HSE03 run on SnGe3S2Se2 in Imm2, under an applied pressure of 2 GPa finished: calculated smallest direct gap = 0.462 eV
rVV10 run on 1:2 ordered perovskite Ba3MgNb2O9, -1.2% uniaxial deformation along [0001] finished: calculated smallest direct gap = 3.051 eV
HSE06@PBE run on CdZnGe2O6 in R3, on the lattice of CdZnSn2O6 finished: calculated smallest direct gap = 2.454 eV
HSE06 run on HgZnBr4, sheet, on the lattice of HgZnCl4 finished: calculated smallest direct gap = 3.091 eV
GLLB-SC run on K2SiF6 in Fm-3m, +1% biaxial strain in the (111) plane, other dimensions held finished: calculated smallest direct gap = 13.99 eV; vs observed: unstrained K2SiF6 (Fm-3m): optical gap = 9.6 eV (powder, 7.3 K, exciton peak in synchrotron VUV luminescence excitation spectrum)
r2SCAN run on LaScAl2O6 in R32 finished: calculated smallest direct gap = 4.258 eV
HSE06@PBE run on GaAl3As3Sb in Cm finished: calculated smallest direct gap = 1.710 eV
HSE06 run on HfTiO4 in P4/nbm finished: calculated smallest direct gap = 4.671 eV
HSE06 run on ScInO3 in P63/mmc finished: calculated smallest direct gap = 3.729 eV
PBEsol run on Cs2CdPbBr6 in P4/mmm, +3% biaxial strain in (100), no Poisson relaxation finished: calculated smallest direct gap = 1.912 eV
PBE0@PBE run on Sb2STe2, 2D slab finished: calculated smallest direct gap = 1.815 eV
LDA run on Cd3HgZn2Te6 in P3m1 (remark: doubtful: the gap is so narrow that the bands may be crossed or inverted) finished: calculated smallest direct gap = 0.052 eV
GFN1-xTB (tight binding) run on SnSi5Ge6 in Cm, +2.4% [100] uniaxial strain, lateral dimensions fixed finished: calculated smallest direct gap = 0.496 eV
PBEsol run on Te-I, +2.4% uniaxial deformation along [1-100] (remark: doubtful: the gap is so narrow that the bands may be crossed or inverted) finished: calculated smallest direct gap = 0.052 eV; vs observed: unstrained Te (hexagonal, P3121): band gap = 0.33 eV
PBE0@PBE run on TaNbO5 in P21/m, ε_biax = -4.5% in the (001) plane finished: calculated smallest direct gap = 4.895 eV
HSE06@PBE run on InGaO3 in R3c, +4.5% uniaxial deformation along [0001] finished: calculated smallest direct gap = 3.111 eV; vs observed: unstrained InGaO3 (β-Ga2O3 type, C2/m): band gap = 3.3 eV (approximate)